Calculated properties

## tetragonal O3SrTi [I4/mcm]
SevenNet-0 (machine-learned potential) results
volume: 12.3 Å³ per atom
expt.: volume 11.84 Å³/atom (diffraction)

## GeSi5W3 [Fmm2], under 12 GPa
r2SCAN results
volume: 13.1 Å³ per atom

## tetragonal Ag2HgI4
r2SCAN results
volume: 38.1 Å³ per atom
expt.: volume 36.01 Å³/atom (diffraction)

## HfS2Se6Sn3 [P3m1], ε_biax = +0.8% in the (0001) plane
LDA results
volume: 24.1 Å³ per atom

## NaCl-type SeY
PBE results
volume: 24.0 Å³ per atom
expt.: volume 23.76 Å³/atom (diffraction)

## As2BIn [P3m1]
LDA results
volume: 19.8 Å³ per atom

## AlLi4O6Ta [Amm2], ε_biax = -3% in the (100) plane
PET-MAD-S 1.6 (machine-learned potential) results
volume: 10.1 Å³ per atom

## Cd2MgSe4Sn [C2/m], under 12 GPa
LDA results
volume: 19.7 Å³ per atom